Computed values

According to RPBE, K₂ReH₉ (P6̄2m) has a volume per atom of 13.5 Å3/atom. Experimentally, it has a volume of 12.23 Å³/atom (diffraction).

According to RPA, CdI2-type MgI₂ (after r2SCAN+rVV10 structural relaxation) has an atomisation energy per atom of 2.54 eV per atom. Measurements on it find a cohesive energy of 2.52 eV per atom (heats of formation).